Simulation summary

CdI2-type MgI$_2$ [P-3m1], neutral magnesium vacancy, 27-atom cell / r2SCANh / calculated max. energy gap near E$_F$ 4.017 eV / calculated HOMO-LUMO energy gap ΔE$_{HL}$ 0.290 eV / largest single-site spin moment (m$_{max}$) 0.186 μ_B
Na$_3$ClI$_2$ [P-3m1], (11-20)-oriented surface, 4.4 Å film / PBE / electron affinity (EA) 2.3 eV
WTiC$_2$ [P-6m2], neutral titanium self-interstitial, 32-atom cell / r2SCAN / density of states within about 0.4 eV of the Fermi energy 0.351 states/eV per atom
Hf2Zr3S10, As substituting for S (site 1 of 5) in a sheet, 5% As / PBE / calculated max. energy gap near E$_F$ 0.597 eV / calculated HOMO-LUMO energy gap ΔE$_{HL}$ 0.000 eV
Zr$_2$TiSi$_3$O$_{12}$ [P2] / r2SCAN / electron effective mass m* 2.40 m₀
monoclinic Cu$_2$SnS$_3$ / PBEsol / calculated max. energy gap near E$_F$ 0.206 eV
α-quartz GeO$_2$ [P3$_2$21], (10-11)-oriented surface, 10.5 Å film / r2SCAN (remark: doubtful: it includes the strain energy of another functional's geometry) / surface formation energy 1.4 J/m2
ZrTi$_2$TaSi$_8$ [Pmm2], antimony replacing silicon (site 4 of 8), 6.25% Sb / PBEsol / density of states within about 0.4 eV of the Fermi energy 0.403 states/eV per atom
NbSn2 [Fddd] / PBE / density of states within about 0.4 eV of the Fermi energy 0.548 states/eV per atom
MgZnO$_2$ [R-3m], (11-20)-oriented surface, 9.0 Å film / HSE06@PBE / electron affinity (EA) 3.3 eV
hexagonal LiO / PBE / one-third of the trace of the high-frequency dielectric tensor 3.161 / directionally averaged long-wavelength refractive index 1.778 / double refraction (n$_e$ − n$_o$) 0.335
vacancy-ordered double perovskite Cs$_2$PtI$_6$ / PBEsol / calculated max. energy gap near E$_F$ 1.089 eV / calculated HOMO-LUMO energy gap ΔE$_{HL}$ 0.356 eV [experimental value: band gap 1.3 eV (powder, experimental gap)]
In$_3$P$_2$As [Cm] / r2SCAN+D3(BJ) (remark: doubtful: it includes the strain energy of another functional's geometry) / formation energy per atom -0.3 eV atom⁻¹
InGaAlN$_3$ [P3m1], (11-20)-oriented surface, 4.9 Å film / PBEsol / mean distance to the closest neighbouring atom 1.888 Å / slab thickness between the outermost nuclei 3.667 Å / minimum nearest-neighbour distance 1.808 Å
MgTe, (001) slab, about 12 Å thick / PBE / ionization energy 5.0 eV
Na$_3$Li$_3$ZnGa$_2$ [Cm] / PBEsol / ρ$_{calc}$ 2.491 g/cm3 / mean distance to the closest neighbouring atom 2.733 Å / a 8.585 Å / lattice constant b 4.996 Å / lattice parameter c 9.660 Å / ∠(a, c) of the conventional cell 108.6 deg
TiSi [Cmmm], (010) surface, 12.5 Å film / MACE-MPA-0 (machine-learned potential) / surface formation energy 1.2 J/m2
As$_4$S$_3$Se$_3$ [Cm], 2D form, 2 layers / PBE+D4 / electron effective mass m* 0.15 m₀
MoIr3 [Pm-3m] / PBEsol / a 3.850 Å
δ-WN, (11-20)-oriented surface, 5.7 Å film / PBE / surface formation energy 1.6 J/m2
NbTi$_3$Si$_4$ [Pmmm] / revPBE / density of states within about 0.4 eV of the Fermi energy 0.612 states/eV per atom
BaSrSi$_4$ [I-4m2], (100)-oriented surface, 4.5 Å film / PBEsol / density of states within about 0.2 eV of the Fermi energy 0.595 states/eV per atom
Y2AlSi2 [Immm], (100) surface, 12.2 Å film / revPBE (remark: doubtful: it includes the strain energy of another functional's geometry) / surface formation energy 1.3 J/m2
RhGe [Pnma], (100)-oriented surface, 8.5 Å film / AM05 / calculated VBM–CBM gap 0.0 eV [experimental value: bulk RhGe (B31 (MnP type), Pnma): band gap 0 eV (a metal, no gap)]